Ag2Se (space group P212121), S substituting for Se, 1 in 8
functional: B3LYP
remark: doubtful
theoretical maximum gap around the Fermi energy: 0.521 eV
theoretical occupied-unoccupied gap: 0.521 eV
experiment: undoped Ag2Se (P212121): band gap 0.07 eV (approximate)

tetragonal ordered Hf0.5Ti0.5O2 (space group P-42_1m), Hf_Ti^{×} defect, 24-site supercell
functional: WC
theoretical maximum gap around the Fermi energy: 2.508 eV
theoretical occupied-unoccupied gap: 2.508 eV
experiment: Hf0.5Ti0.5O2 (orthorhombic, Pbcn): optical gap 3.42 eV (film, annealed, indirect allowed transition, XPS Hf:Ti 0.38:0.62, optical absorption)

B1 LiCl
functional: PBE+D3
theoretical maximum gap around the Fermi energy: 6.681 eV
theoretical occupied-unoccupied gap: 6.681 eV
experiment: band gap 9.4 eV

monoclinic ZrO2 (space group P21/c), neutral O vacancy (3-fold site), 24-atom cell
functional: LDA
theoretical maximum gap around the Fermi energy: 2.827 eV
theoretical occupied-unoccupied gap: 0.509 eV
experiment: undoped ZrO2 (P21/c): band gap 5.5 eV

hexagonal ordered W0.5Mo0.5SSe (space group P-6m2)
functional: HSE06@PBE
theoretical maximum gap around the Fermi energy: 1.428 eV
theoretical occupied-unoccupied gap: 1.428 eV
experiment: W0.5Mo0.5SSe (alloy, P63/mmc): optical gap 1.74 eV (nanostructure, UV-Vis absorbance)

α-Si3N4 (space group P31c)
functional: HSE06
theoretical maximum gap around the Fermi energy: 6.099 eV
theoretical occupied-unoccupied gap: 6.099 eV
experiment: optical gap 5.6 eV (powder, diffuse reflectance edge)

BaZrO3 (space group R-3m), Bi substituting for Zr, under -2% of biaxial strain in the (111) plane, 14.3% Bi
functional: HSE06@PBE
theoretical maximum gap around the Fermi energy: 2.035 eV
theoretical occupied-unoccupied gap: 1.154 eV
net spin magnetic moment per cell: 1 μ_B
largest single-site spin moment (m_max): 0.204 μ_B
experiment: undoped BaZrO3 (perovskite, Pm-3m): band gap 5.0 eV (powder, optical spectroscopy)

rhombohedral ordered LiTa0.5Nb0.5O3 (space group R-3), Hf_Nb defect, 1 of 4 replaced
functional: HSE06
theoretical maximum gap around the Fermi energy: 3.879 eV
theoretical occupied-unoccupied gap: 0.000 eV
largest single-site spin moment (m_max): 0.072 μ_B